Computed values

formula & symmetry & system & theory & remark & calculated band gap [eV] & lab value \\
\hline
Ta2O5 & Pmm2 & - & PBE & - & 2.08 & Ta2O5 (Amm2): band gap = 4.0 eV (powder, diffuse reflectance) \\
alpha-silicon nitride & - & - & HSE06 & - & 6.10 & optical gap = 5.6 eV (powder, diffuse reflectance edge) \\
Mg2SSe & P-4m2 & - & mBJ & - & 4.17 & - \\
NaLaHf2O6 & P4/mmm & at 9 GPa & PBE0@PBE & - & 6.14 & - \\
GeBiSb3Te7 & P3m1 & - & PBE0@PBE & doubtful: the step to a band edge, which was taken from another method's bands, may not hold here & 1.12 & - \\
GaAlN2 & P3m1 & +2% biaxial strain in the (0001) plane & PBE & - & 2.19 & - \\
Sc4HfGeSi2O14 & Cm & on the lattice of In4HfGeSi2O14 & PBEsol & - & 4.14 & - \\
CdHg4ZnSe6 & Cm & on the lattice of CdHg4ZnS6 & rVV10 & - & 0.38 & - \\
Al3PAs2 & P3m1 & - & GW (G₀W₀@PBE) & - & 1.97 & - \\
HfIr2NiSi4 & Pm & -0.8% biaxial strain in the (010) plane & PBEsol & - & 0.00 & - \\
InTiF4 & P-43m & - & HSE06 & - & 0.46 & - \\
potassium iodide & P63/mmc & at 2 GPa & WC & - & 3.92 & KI (rock salt, Fm-3m) at ambient pressure: band gap = 6.34 eV (mostly low-temperature values) \\
TiSi2O6 & C222 & -2.4% uniaxial strain along [010] & HSEsol & - & 5.88 & - \\
rock-salt CaSe & Fm-3m & - & LDA & - & 1.81 & band gap = 3.85 eV (NaCl structure, 2 K, indirect, X-Gamma) \\
TaAg & Cmmm & - & PW91 & - & 0.00 & - \\
wurtzite aluminum antimonide & P63mc & +2.4% biaxial strain in the (11-20) plane, other dimensions held & HSE06@PBE & - & 1.38 & unstrained AlSb (phase not stated): band gap = 1.6 eV (indirect, conduction minimum near X) \\
hexagonal cadmium selenide & - & - & PBE & - & 0.53 & band gap = 1.7 eV (hexagonal) \\
InGaAl2Sb4 & Cm & +1% uniaxial strain along [001] & LDA & - & 0.22 & - \\
TiW2N3 & I4/mmm & - & r2SCAN+SOC & - & 0.00 & - \\
NaCl-type potassium bromide & - & at 4 GPa & GW (G₀W₀@LDA) & - & 7.34 & KBr (rock-salt, Fm-3m) at ambient pressure: band gap = 7.5 eV (approximate) \\
cubic strontium zirconate & Pm-3m & - & GW (G₀W₀@PBE) & - & 4.88 & - \\
Ni2In-type rubidium sulfide & - & - & GW (G₀W₀@LDA) & - & 3.74 & - \\
Mg3Al4 & C2/m & -1% biaxial strain in the (001) plane & rev-vdW-DF2 & - & 0.00 & - \\
Na3LiBr4 & P-43m & - & LDA & - & 4.09 & - \\